Simulation summary

TiNbO₄ (space group Cmmm), (100) slab, 13.4 Å thick film by GGA-PBE -> average DOS within approximately ±0.2 eV of the Fermi level 0.500 states/eV per atom
hexagonal WSi₂ (space group P6₄22), (0001) slab, 8.9 Å thick film by GGA-PBE -> mean nearest-neighbour distance 2.499 Å, distance between the top and bottom atomic planes of the slab 6.788 Å, minimum atomic pair distance r_min 2.439 Å
Si3CGe2 (space group P3m1), neutral Ge-on-Si antisite (next to 1 C), 24-atom cell by RPBE -> average DOS within approximately ±0.4 eV of the Fermi level 0.131 states/eV per atom
YNbO₄ (space group P2₁) by PBE0@PBE -> calculated direct gap Eg,dir 5.579 eV [experimental value: YNbO4 (C2/c): band gap 4.4 eV (transmittance)]
AuCuSn2 (space group P-3m1), (10-10) surface, 14.7 Å film by GGA-PBEsol -> work function φ 4.32 eV
CaCl₂, (111)-oriented film, approx. thickness 8 Å, I instead of the outermost Cl by GGA-PBEsol -> calculated Eg 4.22 eV
W₄Mo (space group C2/m), (110) slab, 4.2 Å thick film by r²SCAN -> average DOS within approximately ±0.2 eV of the Fermi level 0.926 states/eV per atom
RbNaLi₂O₂ (space group Pmn2₁) by HSE06@PBE -> calculated Eg 3.11 eV
rock-salt AgBr, (001) slab, 5.8 Å thick film by HSE06@PBE -> electron affinity χ 4.16 eV [experimental value: AgBr (Fm-3m): electron affinity 3.5 eV (p-type)]
NiAl₃ (space group R3̄m), (112̄0) slab, 8.5 Å thick film by GGA-PBEsol -> mean nearest-neighbour distance 2.472 Å, distance between the top and bottom atomic planes of the slab 7.060 Å, minimum atomic pair distance r_min 2.303 Å
CsTlClI (space group P4mm), (110) surface, 14.1 Å film by GGA-PBE -> ionization potential (IP) 5.04 eV
ZrMoN₂ (space group P6̄m2) by PET-OMat-S (machine-learned potential) -> average volume per atom 11.1 A^3/atom